Computed values

Calculations on RuFeNiSi6 in Imm2 with RPBE yield a density of states within about 0.2 eV of the Fermi level of 0.419 states/eV per atom.
Calculations on C15 HfZn2 in Fd-3m with vdW-DF-C09 (remark: doubtful: the average over energy may be far from the value at the Fermi level itself, and can even change the other way) yield a density of states within about 0.2 eV of the Fermi level of 1.142 states/eV per atom.
With GGA-PBEsol, we obtain for CoNiCu2 in Pmm2 (+2% [100] uniaxial strain) a net moment of 0.49 μB per atom.
With GGA-PBEsol, we obtain for PdSe2 in Pa-3 (-1.5% biaxial strain in the (110) plane) a volume of 19.7 Å³ per atom. When unstrained PdSe2 (Pbca) is measured, the volume is 21.20 Å³/atom (diffraction).